DFT results

The (100) facet of ScNbB$_{2}$ (space group Pmn2$_{1}$, no. 31) (4.7 Å slab) was studied in PBE, where its work function equals 3.49 eV.
Within PBE0@PBE, the (110) surface of zinc-blende SiGe (space group F-43m) (6.0 Å film, hydrogen-capped) is found to have an electron affinity of 2.56 eV.
Sn3PbS4 (space group Pm-3m) was studied in r2SCAN, where its bulk modulus equals 59 GPa.
The (11$\bar{2}$0) facet of Ga$_{2}$O$_{3}$ (space group R$\bar{3}$, no. 148) (5.1 Å slab) was studied in RPBE, where its electron affinity equals 4.77 eV. When Ga2O3 (C2/m) is measured, the electron affinity is 4 eV.
Within PBE+D3(BJ), Ag$_{4}$BrClI$_{2}$ (space group I4mm, no. 107) is found to have a calculated band gap of 1.03 eV.
NbWS$_{2}$Se$_{2}$ (space group P3m1, no. 156) was studied in PBE+D3(BJ), where its lattice constant a equals 3.287 Å and its lattice constant c equals 12.32 Å.
Within PBE, a neutral zinc vacancy (site 2 of 2) in Mg$_{3}$CdZn$_{2}$O$_{6}$ (space group Pm, no. 6) (supercell size: 24 atoms) is found to have a mean outward shift of the defect site's first shell of neighbours of 0.232 Å and a largest shift of a host atom of 0.273 Å.
Chlorine replacing oxygen in CuO (space group P4$_{2}$/mmc, no. 131) (site fraction 1/16) was studied in LDA, where its lattice constant a equals 2.890 Å, its lattice constant c equals 5.129 Å, its mean distance from the doped site to its 4 nearest neighbours equals 2.183 Å and its change in volume per atom equals 3.663 %.
Sc3In2AlN6 (space group C2/m) was studied in PBEsol, where its volume equals 11.2 Å³ per atom.
CoMnCTe (space group Pmn21) was studied in r2SCAN, where its density of states within about 0.4 eV of the Fermi level equals 0.410 states/eV per atom, its spin polarisation near the Fermi level equals -9.20 % and its largest spin moment on one atom equals 2.567 μB.
Within PBEsol, NbMo$_{3}$As$_{4}$ (space group Pm, no. 6) (with -1% equibiaxial strain parallel to (001) in the ordered crystal's frame) is found to have a density of states within about 0.4 eV of the Fermi level of 0.577 states/eV per atom.
The (11-20) surface of BeZnO2 (space group P3m1) (7.4 Å film) was studied in LDA, where its calculated smallest direct gap equals 2.780 eV.
Within r2SCAN+rVV10, an ultrathin sheet of CdI$_{2}$ (space group R$\bar{3}$m, no. 166) (1L) is found to have an electron affinity of 3.76 eV.
Vanadium replacing chromium (6-fold site) in Cr$_{2}$F$_{5}$ (space group C2/c, no. 15) (site fraction 1/8) was studied in LDA, where its net spin moment of the cell equals 27 μB and its largest spin moment on one atom equals 2.851 μB.
A neutral yttrium vacancy in LiYGa$_{4}$ (space group P$\bar{6}$m2, no. 187) (36-atom cell, chemical potentials of the pure elements) was studied in MACE-MPA-0 (machine-learned potential), where its defect formation energy equals 2.54 eV.
A neutral platinum self-interstitial in PtS$_{2}$ (space group P$\bar{3}$m1, no. 164) (S-rich case, periodic cell with 27 atoms) was studied in PBE+D3(BJ), where its defect formation energy equals 4.05 eV.
rock-salt ScSb was studied in PET-OMat-S (machine-learned potential), where its volume equals 25.6 Å³ per atom. Experimentally, it has a volume of 25.05 Å³/atom (diffraction).
The (111) facet of RuGe$_{2}$ (space group Fm$\bar{3}$m, no. 225) (16.9 Å slab) was studied in LDA, where its calculated band gap equals 0.00 eV.
A (001) slab of PbSe (~9 Å thick) was studied in HSE06, where its electron affinity equals 3.51 eV.
Within PBE, a neutral Mn vacancy in a sheet of Mn2PAsS6 (30-atom cell) is found to have a net spin moment of the cell of 13 μB and a largest spin moment on one atom of 2.542 μB.
The (10$\bar{1}$0) facet of NiAs-type VP (5.4 Å slab) was studied in PBEsol, where its work function equals 4.91 eV.
Within optB88-vdW, gold replacing palladium in PdAs$_{2}$ (space group Pa$\bar{3}$, no. 205) (site fraction 1/8) is found to have a density of states within about 0.4 eV of the Fermi level of 0.302 states/eV per atom.
The (001) surface of ZnSnSb2 (space group P-4m2) (14.1 Å film) was studied in PBE+D3(BJ), where its work function equals 4.36 eV.
Within PBE, YCo3B2 (space group P6/mmm) is found to have a lattice constant a of 5.001 Å, a lattice constant c of 3.011 Å, a density of 7.314 g/cm³, a mean distance to the nearest neighbour of 2.220 Å and a mean distance from Y to its 20 nearest neighbours of 2.919 Å. Experimentally, it has a = 5.032, c = 3.025 Å (X-ray diffraction).
Ge$_{2}$Y$_{2}$Te$_{5}$ (space group P$\bar{3}$m1, no. 164) was studied in rev-vdW-DF2, where its lattice constant a equals 4.297 Å and its lattice constant c equals 17.39 Å.
Within r2SCAN, the (0001) facet of SnGe (space group R$\bar{3}$m, no. 166) (slab thickness 14.1 Å, H-passivated) is found to have a calculated band gap of 0.24 eV.
Within AM05, oxygen replacing nitrogen (next to 4 Ti and 2 Zr) in ZrTiN$_{2}$ (space group P4/mmm, no. 123) (doped with 25% oxygen) is found to have a density of states within about 0.4 eV of the Fermi level of 0.520 states/eV per atom.
Hf4TiCrN6 (space group Cmmm) was studied in PBE, where its energy of formation equals -1.54 eV per atom.
Ba2CaMoO6 (space group Fm-3m) was studied in HSE06@PBE, where its calculated band gap equals 3.94 eV.
A neutral O vacancy (next to 1 Ti) in Pb2ZrTiO6 (space group I4mm) (30-atom cell, from the pure elements) was studied in MACE-MPA-0 (machine-learned potential), where its defect formation energy equals 4.90 eV.
Sn substituting for Bi (site 2 of 3) in a sheet of Bi3SbTe6 (1 in 6) was studied in r2SCAN (remark: doubtful: the moment doesn't fit the electron count, so bands are partly filled on this k-mesh), where its net spin moment of the cell equals 0.778 μB and its largest spin moment on one atom equals 0.112 μB.
A neutral tellurium vacancy (site 1 of 4) in a sheet of BiSb$_{3}$Se$_{2}$Te$_{4}$ (supercell size: 20 atoms) was studied in PBE (remark: doubtful), where its electron affinity equals 4.22 eV.